Simulation summary

Compound & Symmetry & Case & expt. & Theory & Remark & Result \\
\hline
NbO-type molybdenum mononitride & - & carbon-on-nitrogen substitution, 1 of 12 replaced & - & r2SCAN & - & lattice constant a 4.102 Å; mean distance from the doped site to its 4 nearest neighbours 2.052 Å; change in volume per atom 0.637 % \\
zirconium antimonide (Zr3Sb4) & I4/mmm & scandium-on-zirconium substitution (14-fold site), 1 of 15 replaced & - & r2SCAN & - & lattice constant a 3.860 Å; lattice constant c 22.58 Å; mean distance from the doped site to its 14 nearest neighbours 3.407 Å; change in volume per atom 0.814 % \\
strontium calcium germanide (SrCaGe) & P4/nmm & - & - & r2SCAN & - & lattice constant a 4.955 Å; lattice constant c 7.720 Å; density 3.509 g/cm³; mean distance to the nearest neighbour 3.069 Å; shortest distance between two atoms 3.036 Å \\
cinnabar-type mercuric selenide & - & tellurium-on-selenium substitution, 1 of 12 replaced & - & HSE06+D3 & - & lattice constant a 4.418 Å; lattice constant c 9.844 Å; mean distance from the doped site to its 2 nearest neighbours 2.664 Å; change in volume per atom 1.580 % \\
beta-Sr2GeN2 & - & - & a = 5.441, b = 11.377, c = 12.229 Å (single crystal, 173 K, single-crystal X-ray diffraction, on the paper's own axes) & r2SCAN & - & lattice constant a 5.430 Å; lattice constant b 11.37 Å; lattice constant c 12.19 Å; density 4.872 g/cm³; mean distance to the nearest neighbour 2.141 Å; shortest distance between two atoms 1.850 Å \\
ordered Zr0.5Ti1.5C & P-3m1 & - & - & r2SCAN & - & lattice constant a 6.244 Å; lattice constant c 5.096 Å \\
Ta3W3C2N4 & P3m1 & P substituting for N (site 3 of 4), 1 in 16 & - & r2SCAN & - & lattice constant a 2.940 Å; lattice constant c 17.25 Å; mean distance from the doped site to its 6 nearest neighbours 2.318 Å; change in volume per atom 1.926 % \\
fcc neptunium dihydride & - & - & a = 5.348 Å (cubic, 300 K), density 10.41 g/cm³ (fluorite) & PBEsol & not the ground state & lattice constant a 5.144 Å; density 11.66 g/cm³; mean distance to the nearest neighbour 2.228 Å; shortest distance between two atoms 2.228 Å \\
KMo3Te3 & P63/m & - & a = 9.6, c = 4.6 Å & r2SCAN & doubtful: two programs disagree under PBEsol & lattice constant a 9.808 Å \\
magnesium germanium phosphide (MgGeP2) & P-4m2 & - & - & r2SCAN & - & lattice constant a 3.847 Å; lattice constant c 5.918 Å \\
intermetallic TiCu6Al6 & C2/m & - & - & r2SCAN & - & lattice constant a 9.738 Å; lattice constant b 8.449 Å; lattice constant c 4.968 Å \\
Zr5AlSb3 & P63/mcm & - & - & r2SCAN & - & lattice constant a 8.688 Å; lattice constant c 5.846 Å \\
stannite-type CZTSe & - & rhenium-on-tin substitution, 1 of 5 replaced & - & r2SCAN & - & lattice constant a 5.670 Å; lattice constant c 11.35 Å; mean distance from the doped site to its 4 nearest neighbours 2.391 Å; change in volume per atom -1.368 % \\
HgZn5S3Se3 & Pm & phosphorus-on-sulfur substitution (next to 2 Hg and 2 Zn), 1 of 6 replaced & - & r2SCAN & - & lattice constant a 6.893 Å; lattice constant b 3.936 Å; lattice constant c 9.760 Å; mean distance from the doped site to its 4 nearest neighbours 2.373 Å; change in volume per atom -0.114 % \\
TaFe4Au & F-43m & Cd substituting for Au, 1 in 4 & - & r2SCAN & - & lattice constant a 6.865 Å; mean distance from the doped site to its 16 nearest neighbours 2.884 Å; change in volume per atom 0.531 % \\
Hf2WIrO8 & Cmm2 & - & - & r2SCAN & - & lattice constant a 6.785 Å; lattice constant b 6.806 Å; lattice constant c 6.150 Å; density 10.07 g/cm³; mean distance to the nearest neighbour 2.001 Å; shortest distance between two atoms 1.933 Å \\
HfSnS2Se2 & C2 & arsenic-on-sulfur substitution (3-fold site), 1 of 8 replaced & - & r2SCAN & - & lattice constant a 13.02 Å; lattice constant b 7.616 Å; lattice constant c 7.405 Å; mean distance from the doped site to its 3 nearest neighbours 2.687 Å; change in volume per atom 2.799 % \\
intermetallic ZrIn3 & - & (100)-oriented film, thickness ≈ 11 Å & - & PBEsol & - & lattice constant a 4.222 Å; lattice constant b 9.774 Å; mean distance to the nearest neighbour 3.005 Å; height between the outermost atoms 8.712 Å \\
Hf5In3 & P63/mcm & - & - & r2SCAN & - & lattice constant a 8.406 Å; lattice constant c 5.778 Å \\
AgIn2SbTe2 & Cm & - & - & r2SCAN & - & lattice constant a 7.961 Å; lattice constant b 13.83 Å; lattice constant c 7.616 Å \\
Ta3GeN & Cmcm & - & - & r2SCAN & - & lattice constant a 3.332 Å; lattice constant b 10.47 Å; lattice constant c 8.177 Å \\
body-centered cubic niobium metal & - & - & a = 3.301 Å (bcc, 298 K), density 8.57 g/cm³ (cubic, 298 K) & r2SCAN & - & lattice constant a 3.300 Å; density 8.589 g/cm³; mean distance to the nearest neighbour 2.858 Å; mean distance from Nb to its 8 nearest neighbours 2.858 Å \\
intermetallic V2MoMn & Fm-3m & zinc-on-manganese substitution, 1 of 8 replaced & - & r2SCAN & - & lattice constant a 5.936 Å; mean distance from the doped site to its 8 nearest neighbours 2.643 Å; change in volume per atom 0.826 % \\
barium rhodium germanide (BaRh6Ge4) & P-6m2 & - & - & r2SCAN & - & lattice constant a 7.247 Å; lattice constant c 3.897 Å \\